Simulation summary

Task: estimate the DFT-LDA result for AlB<sub>3</sub>N<sub>4</sub> (Pmm2) (at 2 GPa).
Answer: V/N 9.5 Å³ per atom

Task: estimate the rev-vdW-DF2 result for ZnMnO<sub>2</sub> (P4mm).
Answer: V/N 11.9 Å³ per atom

Q: What does GGA-PBE give for TaVO<sub>5</sub> (Pmn2<sub>1</sub>)?
A: The V/N is 13.3 Å³ per atom.
Measurements on TaVO5 (Pnma) find a volume of 16.19 Å³/atom (diffraction).

Task: estimate the rigid-ion Morse (force field) result for MgCaO<sub>2</sub> (R-3m) (+1% biaxial strain in the (11-20) plane).
Answer: V/N 11.7 Å³ per atom